Calculated properties

| crystal | space group | case | functional | remark | top zone-centre optical mode [1/cm] | experimental value |
|---|---|---|---|---|---|---|
| MgInAlO4 | R3m, rhombohedral | - | MACE-MPA-0 (machine-learned potential) | without LO-TO splitting | 670 | - |
| CoH | Fm-3m | - | DFT-PBEsol | without LO-TO splitting | 745 | - |
| Ag2CuIn | P4/mmm | - | DFT-PBEsol | without LO-TO splitting | 177 | - |
| In3AlP3Sb | Amm2, orthorhombic | - | DFT-r2SCAN | without LO-TO splitting | 410 | - |
| t-Te | - | pressure: 1.5 GPa | PBE+D3(BJ) | without LO-TO splitting | 128 | Te (P3221) at ambient pressure: highest zone-centre phonon 142 cm⁻¹ (Raman) |
| Ga2AlN3 | Imm2, orthorhombic | +2% [010] uniaxial strain, lateral dimensions fixed | DFT-r2SCAN | without LO-TO splitting | 688 | - |
| AgBSn | P63/mmc, hexagonal | - | PET-OMAD-S (machine-learned potential) | without LO-TO splitting | 566 | - |
| ordered GaP0.5Sb0.5 | P-4m2, tetragonal | +1.5% equibiaxial strain in (001), other strain components zero | DFT-PBEsol | without LO-TO splitting | 308 | - |
| hexagonal-diamond Ge | - | +1% [11-20] uniaxial strain, lateral dimensions fixed | GFN1-xTB (tight binding) | without LO-TO splitting | 228 | unstrained Ge (4-layer polytype, P63/mmc): highest zone-centre phonon 299 cm⁻¹ (powder, Raman) |
| Sr2Hg4TlIn | R-3m | - | DFT-PBE | without LO-TO splitting | 105 | - |
| B1 InN | - | - | RPBE | without LO-TO splitting | 241 | InN (F-43m): highest zone-centre phonon 457 cm⁻¹ (film, Raman scattering) |
| cubic LaAlO3 | Pm-3m | +2% biaxial strain in the (111) plane | DFT-r2SCAN | without LO-TO splitting | 633 | - |